Calculated properties

- Ta2Co [I4/mcm], -1.5% uniaxial strain along [110]: PET-OMAD-S (machine-learned potential) average volume per atom 15.0 Å^3/atom [experiment: unstrained Ta2Co (I4/mcm): volume 15.49 Å³/atom (diffraction)]
- WNb3C2N2 [P3m1]: DFT-PBEsol bulk modulus B 335 GPa